Simulation summary

CSi2O6 (space group C222, #21)
functional: LDA+U
electron effective mass m*: 0.78 m0

La2Ag2ZnSn intermetallic (space group Pc, #7)
functional: PET-OMat-S (machine-learned potential)
arithmetic mean of the Voigt and Reuss shear moduli: 18.28 GPa
polycrystalline Young's modulus (Hill): 49.33 GPa

Ta6MnCoC8 (space group C2/m), +1% biaxial strain in the (100) plane
functional: MACE-MPA-0 (machine-learned potential)
mean atomic volume: 10.4 Å³/atom

Sn2NTe (space group Pmm2, #25)
functional: DFT (PBE)
minimum optical phonon frequency ω_min at the Γ point (imaginary modes negative): -130.3 1/cm

inverse spinel MgGa2O4 (space group Imma), -1.6% uniaxial strain along [010]
functional: DFT (PBE)
ΔE vs. the undeformed cell: 2.123 meV/atom
uniaxial normal stress (compression negative): -4.081 GPa

Gd3Pd5Ga intermetallic (space group Imma, #74)
functional: PBE+U
a-axis lattice constant: 7.326 Å
unit-cell parameter b: 13.05 Å
length of lattice vector c: 7.607 Å

Cd2SSe (space group P-4m2), -1% uniaxial strain along [100]
functional: PBEsol+D3
remark: without LO-TO splitting
highest Γ-point phonon frequency: 272 1/cm

CuAlO2 (copper aluminum oxide) (space group P4mm, #99)
functional: DFT (PBE)
remark: doubtful; without LO-TO splitting
highest Γ-point phonon frequency: 827 1/cm
observed: CuAlO2 (delafossite, R-3m): highest zone-centre phonon = 767 cm⁻¹ (powder, Raman spectroscopy)

SbAlP2 (space group P-4m2)
functional: MACE-MPA-0 (machine-learned potential)
mean atomic volume: 24.7 Å³/atom

LaBiAl2O6 (lanthanum bismuth aluminum oxide) (space group P-3m1, #164)
functional: DFT (PBE)
computed Eg^dir: 2.517 eV

ferroelectric LiTaO3, +2.4% biaxial strain in (0001), no Poisson relaxation
functional: GLLB-SC
remark: doubtful
directionally averaged hole effective mass (harmonic mean): 2.791 m0

Ru5Cu3 (space group Im-3m), at 4 GPa
functional: SevenNet-0 (machine-learned potential)
mean atomic volume: 13.0 Å³/atom